Simulation summary

Formula  Space group  System  Method  Result  experiment
monoclinic B3Ca4LaO10  Cm  -  r²SCAN  mean atomic volume 12.9 Å³ per atom  volume = 13.01 Å³/atom (diffraction)
orthorhombic Al2O6W  Pbcn  -  r²SCAN  enthalpy of formation -2.84 eV per atom  -
tetragonal Ge2InSb  I-42d  -  PBEsol  magnetic moment per atom 0.00 μB per atom  -
monoclinic Sn5Te6  C2/m  -  HSE06  mean atomic volume 32.6 Å³ per atom  -
orthorhombic BiGaO4  Cmmm  -  r2SCAN, from the elastic constants  longitudinal elastic wave velocity of the polycrystalline aggregate 6.00 km/s; polycrystalline transverse sound velocity 3.20 km/s; ΘD (elastic) 451 K  -
Cs2Li2As  R-3m  (0001) surface  r2SCAN+rVV10  work function φ 2.58 eV  -
tetragonal As4BeMgSn2  I-4  point defect Na_i  the study of a defect (r2SCAN+rVV10, against HSE06's band edges)  E_form (mid-gap Fermi level, growth conditions favoring the defect) 1.37 eV; interstitial formation energy at mid-gap (elemental reference) 0.31 eV  -
Ca2MgZn2  Immm  (001) surface  RPBE  Ead of H using RPBE -0.29 eV  -
cubic F48Sn7Ti8Zn  Fm-3m  -  PBE0  enthalpy of formation -3.11 eV per atom  -
hexagonal AsTe26Zr27  P-6m2  -  r²SCAN  magnetic moment per atom 0.00 μB per atom  -
orthorhombic Ba11Sb10  Immm  -  r2SCAN+rVV10  magnetic moment per atom 0.00 μB per atom  -
K2Ge2O5  C2/c  -  HSE06  theoretical lowest direct bandgap 5.06 eV; ρ_calc 3.26 g/cm3; energy relative to competing phases 9 meV/atom  -
rhombohedral B16CaO48Sr7Zr8  R-3  -  r2SCAN0  enthalpy of formation -3.23 eV per atom  -
monoclinic LaN3Ni  C2/m  -  r²SCAN  magnetic moment per atom 0.00 μB per atom  -
Cs3PrSb2O6  P-3m1  -  r²SCAN  mean atomic volume 23.4 Å³ per atom  -
TcSi  P213  -  r²SCAN  enthalpy of formation -0.52 eV per atom  -
orthorhombic Cu2HgSe4Si  Pmn21  -  r²SCAN  magnetic moment per atom 0.00 μB per atom  -
Cd3BeTe4  P-43m  (110) surface  band alignment (HSE06, as a correction to r2SCAN+rVV10)  height of the HSE06 conduction band edge above the water reduction level at pH 7 0.57 eV; E(O₂/H₂O) − EV (HSE06, pH 7) 0.46 eV; HSE06 limiting driving force for water splitting at pH 7 on the most stable surface 0.46 eV  -
orthorhombic BLaNi2Pt  Imma  (121) slab, ISPIN = 1  r²SCAN  E_surf 1.51 J/m2  -
BaGdO2  R-3m  (0001) surface  r²SCAN  work function φ 2.63 eV  -
tetragonal CsI2  I4/mmm  -  r2SCAN+rVV10  magnetic moment per atom 0.00 μB per atom  -
monoclinic Pt3Si4  C2/m  (10-1) slab  r²SCAN  work function φ 4.90 eV  -
BaSi6ON8  Imm2  -  r²SCAN  depth of the in-gap state of the self-trapped hole 1.42 eV; self-trapped hole (STH) binding energy 0.46 eV  -
1T'-TaTe2  C2/m  (20-1) slab  r2SCAN+D4  E_surf 0.17 J/m2  -
tetragonal AsNb3  P42/n  -  r²SCAN  particle elongation (Gibbs–Wulff construction) 1.19; Wulff shape flatness 1; area fraction of the dominant facet family in the Wulff shape 44 %; average surface energy γ_avg of the Wulff particle 1.939 J/m2; E_form (5 nm NP) -0.239 eV per atom; sphericity Ψ of the equilibrium particle shape 0.94  -
orthorhombic BNZr4  Imma  -  r²SCAN  mean atomic volume 17.6 Å³ per atom  -
PbW17Se36  P-6m2  -  r2SCAN+rVV10  mean atomic volume 21.1 Å³ per atom  -
CoNi3Si4  Pm  (10-1) surface, no spin  PBEsol  E_surf 2.28 J/m2  -
trigonal NiO6SrTe  P312  -  r²SCAN  magnetic moment per atom 0.00 μB per atom  -
hexagonal C2GaGeV4  P-6m2  (0001) slab, sites: 1  RPA, on RPBE's structures  RPA adsorption energy of N -2.15 eV  -
rhombohedral AsGe2Pd8  R-3c  -  r²SCAN  mean atomic volume 15.0 Å³ per atom  -
1T-PdTe2  -  -  RPA on RPBE's orbitals, for r2SCAN+rVV10's lowest face  RPA surface energy 0.37 J/m2  -